{"formula": "Tb₃Ni₆Ga₂ intermetallic", "sg": "Im3̄m", "xc": "r2SCAN", "r2SCAN plasma frequency [eV]": 2.15, "electrical resistivity of a square nanowire 8 nm wide at 300 K (r2SCAN) [micro-ohm cm]": 160.8, "r2SCAN electron-phonon resistivity at 77 K in the Ziman approximation [micro-ohm cm]": 22.89, "Drude scattering time τ at 300 K [fs]": 8.11, "phonon-limited (1/ρ)(dρ/dT) at T = 300 K from r2SCAN [% per K]": 0.354, "r2SCAN electrical resistivity anisotropy ratio (max/min)": 1.00}
{"formula": "KAuCd₂ intermetallic", "sg": "R3m", "xc": "the bands' velocities (r²SCAN, with PBEsol's spin-orbit correction)", "r2SCAN plasma frequency [eV]": 5.17}
{"formula": "InZr4Te8", "sg": "P-3m1", "case": "spin-orbit: if heavy", "xc": "the bands' velocities (r²SCAN, with PBEsol's spin-orbit correction)", "r2SCAN plasma frequency [eV]": 1.90}
{"formula": "lanthanum platinum silicide (La₂Pt₃Si₅)", "sg": "Ibam", "xc": "r2SCAN", "r2SCAN plasma frequency [eV]": 3.02, "electrical resistivity of a square nanowire 8 nm wide at 300 K (r2SCAN) [micro-ohm cm]": 58.5, "r2SCAN electron-phonon resistivity at 77 K in the Ziman approximation [micro-ohm cm]": 6.40, "Drude relaxation time at 300 K (r2SCAN) [fs]": 12.2, "phonon-limited (1/ρ)(dρ/dT) at T = 300 K from r2SCAN [% per K]": 0.380, "r2SCAN electrical resistivity anisotropy ratio (max/min)": 2.73}
{"formula": "YRe2", "sg": "P63/mmc", "xc": "the bands' velocities (r²SCAN, with PBEsol's spin-orbit correction)", "r2SCAN plasma frequency [eV]": 3.65}
{"formula": "vanadium carbide (V₅C₂)", "sg": "C2/c", "xc": "r2SCAN", "r2SCAN plasma frequency [eV]": 2.12, "electrical resistivity of a square nanowire 8 nm wide at 300 K (r2SCAN) [micro-ohm cm]": 67.7, "r2SCAN electron-phonon resistivity at 77 K in the Ziman approximation [micro-ohm cm]": 6.89, "Drude relaxation time at 300 K (r2SCAN) [fs]": 14.6, "phonon-limited (1/ρ)(dρ/dT) at T = 300 K from r2SCAN [% per K]": 0.411, "r2SCAN electrical resistivity anisotropy ratio (max/min)": 2.68}
{"formula": "yttrium mercury sulfide (Y₃HgS)", "sg": "Pnma", "xc": "r2SCAN", "r2SCAN plasma frequency [eV]": 2.07, "electrical resistivity of a square nanowire 8 nm wide at 300 K (r2SCAN) [micro-ohm cm]": 52.3, "r2SCAN electron-phonon resistivity at 77 K in the Ziman approximation [micro-ohm cm]": 18.45, "Drude relaxation time at 300 K (r2SCAN) [fs]": 12.0, "phonon-limited (1/ρ)(dρ/dT) at T = 300 K from r2SCAN [% per K]": 0.351, "r2SCAN electrical resistivity anisotropy ratio (max/min)": 7.98}
{"formula": "Y3Pd2Au3", "sg": "P-62m", "xc": "the bands' velocities (r²SCAN, with PBEsol's spin-orbit correction)", "r2SCAN plasma frequency [eV]": 3.73}
{"formula": "HfPdCu", "sg": "I4mm", "xc": "the bands' velocities (r²SCAN, with PBEsol's spin-orbit correction)", "r2SCAN plasma frequency [eV]": 4.39}
{"formula": "AuGa", "sg": "Pnma", "xc": "the bands' velocities (r²SCAN, with PBEsol's spin-orbit correction)", "r2SCAN plasma frequency [eV]": 6.11}
{"formula": "ScIn2", "sg": "Cmmm", "xc": "r2SCAN", "r2SCAN plasma frequency [eV]": 4.28, "electrical resistivity of a square nanowire 8 nm wide at 300 K (r2SCAN) [micro-ohm cm]": 29.9, "resistivity due to phonon scattering at 77 K, calculated with Ziman's formula [micro-ohm cm]": 3.20, "Drude relaxation time at 300 K (r2SCAN) [fs]": 14.1, "phonon-limited (1/ρ)(dρ/dT) at T = 300 K from r2SCAN [% per K]": 0.357, "r2SCAN electrical resistivity anisotropy ratio (max/min)": 1.81}
{"formula": "lanthanum technetium silicide (LaTc₂Si₂)", "sg": "Imma", "xc": "r2SCAN", "r2SCAN plasma frequency [eV]": 2.63, "electrical resistivity of a square nanowire 8 nm wide at 300 K (r2SCAN) [micro-ohm cm]": 47.9, "r2SCAN electron-phonon resistivity at 77 K in the Ziman approximation [micro-ohm cm]": 5.41, "Drude relaxation time at 300 K (r2SCAN) [fs]": 14.8, "relative temperature coefficient of the electron-phonon resistivity, d(ln ρ)/dT, at 300 K [% per K]": 0.387, "r2SCAN electrical resistivity anisotropy ratio (max/min)": 6.57}
{"formula": "Na₅Sn₂ intermetallic", "sg": "R3̄m", "xc": "the bands' velocities (r²SCAN, with PBEsol's spin-orbit correction)", "r2SCAN plasma frequency [eV]": 2.80}
{"formula": "B1 tantalum carbide", "measured": "plasma energy = 7.9 eV (fit to optical phase data)", "xc": "the bands' velocities (r²SCAN, with PBEsol's spin-orbit correction)", "r2SCAN plasma frequency [eV]": 8.40}
{"formula": "bismuth scandium telluride (BiSc₃Te₂)", "sg": "Cmcm", "case": "spin-orbit: if heavy", "xc": "the bands' velocities (r²SCAN, with PBEsol's spin-orbit correction)", "r2SCAN plasma frequency [eV]": 3.02}
{"formula": "Sr₂Ag₃In intermetallic", "sg": "Cm", "xc": "r2SCAN", "r2SCAN plasma frequency [eV]": 3.36, "electrical resistivity of a square nanowire 8 nm wide at 300 K (r2SCAN) [micro-ohm cm]": 38.1, "r2SCAN electron-phonon resistivity at 77 K in the Ziman approximation [micro-ohm cm]": 9.71, "Drude scattering time τ at 300 K [fs]": 9.8, "phonon-limited (1/ρ)(dρ/dT) at T = 300 K from r2SCAN [% per K]": 0.341, "r2SCAN electrical resistivity anisotropy ratio (max/min)": 2.33}
{"formula": "NbW intermetallic", "sg": "Cmmm", "xc": "the bands' velocities (r²SCAN, with PBEsol's spin-orbit correction)", "r2SCAN plasma frequency [eV]": 7.84}
{"formula": "palladium indium selenide (Pd₂InSe₃)", "sg": "P3̄m1", "xc": "r2SCAN", "r2SCAN plasma frequency [eV]": 3.03, "electrical resistivity of a square nanowire 8 nm wide at 300 K (r2SCAN) [micro-ohm cm]": 82.5, "r2SCAN electron-phonon resistivity at 77 K in the Ziman approximation [micro-ohm cm]": 12.07, "Drude relaxation time at 300 K (r2SCAN) [fs]": 8.6, "phonon-limited (1/ρ)(dρ/dT) at T = 300 K from r2SCAN [% per K]": 0.349, "r2SCAN electrical resistivity anisotropy ratio (max/min)": 1.46}
{"formula": "vanadium aluminum carbide MAX phase", "sg": "P6₃/mmc", "xc": "r2SCAN", "r2SCAN plasma frequency [eV]": 4.11, "electrical resistivity of a square nanowire 8 nm wide at 300 K (r2SCAN) [micro-ohm cm]": 22.0, "r2SCAN electron-phonon resistivity at 77 K in the Ziman approximation [micro-ohm cm]": 1.08, "Drude relaxation time at 300 K (r2SCAN) [fs]": 15.6, "phonon-limited (1/ρ)(dρ/dT) at T = 300 K from r2SCAN [% per K]": 0.458, "r2SCAN electrical resistivity anisotropy ratio (max/min)": 4.44}
{"formula": "terbium rhodium germanide (Tb₃RhGe₃)", "sg": "C2/m", "xc": "r2SCAN", "r2SCAN plasma frequency [eV]": 2.22, "electrical resistivity of a square nanowire 8 nm wide at 300 K (r2SCAN) [micro-ohm cm]": 134.0, "r2SCAN electron-phonon resistivity at 77 K in the Ziman approximation [micro-ohm cm]": 17.45, "Drude relaxation time at 300 K (r2SCAN) [fs]": 10.1, "phonon-limited (1/ρ)(dρ/dT) at T = 300 K from r2SCAN [% per K]": 0.353, "r2SCAN electrical resistivity anisotropy ratio (max/min)": 1.48}
{"formula": "La2Ag3Zn", "sg": "Cm", "xc": "r2SCAN", "r2SCAN plasma frequency [eV]": 3.71, "electrical resistivity of a square nanowire 8 nm wide at 300 K (r2SCAN) [micro-ohm cm]": 59.4, "r2SCAN electron-phonon resistivity at 77 K in the Ziman approximation [micro-ohm cm]": 11.97, "Drude scattering time τ at 300 K [fs]": 6.54, "phonon-limited (1/ρ)(dρ/dT) at T = 300 K from r2SCAN [% per K]": 0.341, "r2SCAN electrical resistivity anisotropy ratio (max/min)": 1.35}
{"formula": "La₂Rh₄Ga₃ intermetallic", "sg": "Cmce", "xc": "r2SCAN", "r2SCAN plasma frequency [eV]": 2.70, "electrical resistivity of a square nanowire 8 nm wide at 300 K (r2SCAN) [micro-ohm cm]": 75.5, "r2SCAN electron-phonon resistivity at 77 K in the Ziman approximation [micro-ohm cm]": 13.06, "Drude relaxation time at 300 K (r2SCAN) [fs]": 10.0, "phonon-limited (1/ρ)(dρ/dT) at T = 300 K from r2SCAN [% per K]": 0.348, "ratio of the largest to the smallest principal resistivity": 1.59}
{"formula": "Y₅Ag₂Bi intermetallic", "sg": "I4/mcm", "xc": "the bands' velocities (r²SCAN, with PBEsol's spin-orbit correction)", "r2SCAN plasma frequency [eV]": 2.03}
{"formula": "strontium calcium tin nitride (Sr₂CaSn₂N₂)", "sg": "P2₁/m", "xc": "r2SCAN", "r2SCAN plasma frequency [eV]": 2.79, "electrical resistivity of a square nanowire 8 nm wide at 300 K (r2SCAN) [micro-ohm cm]": 17.4, "r2SCAN electron-phonon resistivity at 77 K in the Ziman approximation [micro-ohm cm]": 6.83, "Drude relaxation time at 300 K (r2SCAN) [fs]": 16.8, "phonon-limited (1/ρ)(dρ/dT) at T = 300 K from r2SCAN [% per K]": 0.368, "ratio of the largest to the smallest principal resistivity": 91.30}